CsBaI3 in #62 by r²SCAN+rVV10 -> net magnetic moment μ 0.00 Bohr magnetons per atom
Cs2LiLaAs2 in #72 by DFT-r2SCAN -> net magnetic moment μ 0.00 Bohr magnetons per atom
LiReMn2H6 in #148 by r²SCAN+rVV10 -> net magnetic moment μ 0.00 Bohr magnetons per atom
BiGeTaO6 in P-421m by r²SCAN+rVV10 -> net magnetic moment μ 0.00 Bohr magnetons per atom
UZr2 in #187 by DFT-r2SCAN -> net magnetic moment μ 0.78 Bohr magnetons per atom
FeBe3 in #156 by DFT-r2SCAN -> net magnetic moment μ 0.00 Bohr magnetons per atom
Re3PS3 in #148 by DFT-r2SCAN -> net magnetic moment μ 0.00 Bohr magnetons per atom
LiBe2AlS4 in #31 by DFT-r2SCAN -> net magnetic moment μ 0.00 Bohr magnetons per atom
3R-La2Ni7 by DFT-r2SCAN -> net magnetic moment μ 0.15 Bohr magnetons per atom [experiment: La2Ni7 (P63/mmc): saturation moment per atom = 0.08556 μB (in a saturating field, 4.2 K, magnetisation extrapolated from high field)]
MnTiF7 in #15 by r²SCAN+U (remark: the magnetic order is undecided) -> net magnetic moment μ 0.00 Bohr magnetons per atom
SrMnCl6 in #146 by r²SCAN+U -> net magnetic moment μ 0.38 Bohr magnetons per atom
K3InBr3Cl in #221 by DFT-r2SCAN -> net magnetic moment μ 0.00 Bohr magnetons per atom
Ag3CuF6 in #163 by r²SCAN+rVV10 (remark: the magnetic order is undecided) -> net magnetic moment μ 0.20 Bohr magnetons per atom
CsBaBr3 in #63 by DFT-PBE -> net magnetic moment μ 0.00 Bohr magnetons per atom
YbNiBeSi2 in #119 by DFT-r2SCAN -> net magnetic moment μ 0.00 Bohr magnetons per atom
Zr5Pt3Sn in #193 by DFT-PBE -> net magnetic moment μ 0.00 Bohr magnetons per atom
Ac2Pt2Bi in #127 by DFT-PBE -> net magnetic moment μ 0.00 Bohr magnetons per atom
Fr2ZrAs2 in #224 by r²SCAN+rVV10 -> net magnetic moment μ 0.00 Bohr magnetons per atom
Fe2ZrSn in Fm-3m by DFT-PBE -> net magnetic moment μ 0.00 Bohr magnetons per atom
KOsBr5 in #65 by DFT-r2SCAN -> net magnetic moment μ 0.00 Bohr magnetons per atom
Tl2PbO2 in #62 by r²SCAN+rVV10 -> net magnetic moment μ 0.00 Bohr magnetons per atom
LuPt in #62 by DFT-r2SCAN -> net magnetic moment μ 0.00 Bohr magnetons per atom
Rb3NaCoH6 in #166 by DFT-r2SCAN -> net magnetic moment μ 0.00 Bohr magnetons per atom
NaRhGe in I-42m by DFT-r2SCAN -> net magnetic moment μ 0.00 Bohr magnetons per atom